As measured, NdB6 (Pm-3m) has a volume of 10.05 Å³/atom (diffraction). With HSE06+D3, we obtain for NdB6 (space group Pm-3m, cubic) a volume of 9.7 Å³ per atom.

In experiments on Fe3Si (Fm-3m), the volume is 11.34 Å³/atom (diffraction). With DFT (PBEsol), we obtain for Fe3Si (space group Fm-3m) a volume of 10.6 Å³ per atom.

When PtSe2 (P-3m1) is measured, the volume is 20.18 Å³/atom (diffraction). Calculations on PtSe2 (space group P-3m1) with DFT (PBEsol) yield a volume of 19.8 Å³ per atom.

As measured, Ba2SiO4 (Pnma) has a volume of 15.84 Å³/atom (diffraction). With r2SCAN meta-GGA, we obtain for orthorhombic Ba2SiO4 (space group Pnma) a volume of 16.0 Å³ per atom.

Calculations on NiPS3 (space group C2/m, monoclinic) with vdW-DF3-opt2 yield a volume of 17.9 Å³ per atom.

With BLYP, we obtain for TlHgCl3 (space group Pnma, orthorhombic) (remark: it relaxed far from the starting structure) a volume of 38.9 Å³ per atom.

In the lab, Ce3Al (P63/mmc) shows a volume of 29.27 Å³/atom (diffraction). Calculations on α-Ce3Al with vdW-DF-cx yield a volume of 24.4 Å³ per atom.

Calculations on cubic Laves phase YAl2 with MACE-MPA-0 (a learned potential that was trained on PBE), at its own relaxed structure and not DFT's yield a volume of 20.4 Å³ per atom.

Calculations on Ti2AlN (space group P63/mmc) with r²SCAN+D3 yield a volume of 12.8 Å³ per atom.

Calculations on α-ThSi2-type LaSi2 (space group I41/amd) with SCAN yield a volume of 21.7 Å³ per atom.

Calculations on LiEuPSe4 (space group Ama2, orthorhombic) with DFT (PBE) yield a volume of 26.2 Å³ per atom.

With r²SCAN+D4, we obtain for CdI2-type CoBr2 a volume of 24.6 Å³ per atom.

As measured, Ni3Sn4 (C2/m) has a volume of 17.86 Å³/atom (diffraction). With BEEF-vdW, we obtain for Ni3Sn4 (space group C2/m, monoclinic) a volume of 18.7 Å³ per atom.

Experiment gives GdPt (Pnma) a volume of 22.25 Å³/atom (diffraction). Calculations on GdPt (space group Pnma, orthorhombic) with B3LYP yield a volume of 23.7 Å³ per atom.

Experiment gives CeCu2Si2 (I4/mmm) a volume of 16.59 Å³/atom (198 K, diffraction). Calculations on CeCu2Si2 (space group I4/mmm, tetragonal) with BLYP yield a volume of 17.5 Å³ per atom.

Experimentally, Cd (P63/mmc) has a volume of 21.59 Å³/atom (diffraction). With r2SCAN meta-GGA, we obtain for hcp Cd a volume of 22.1 Å³ per atom.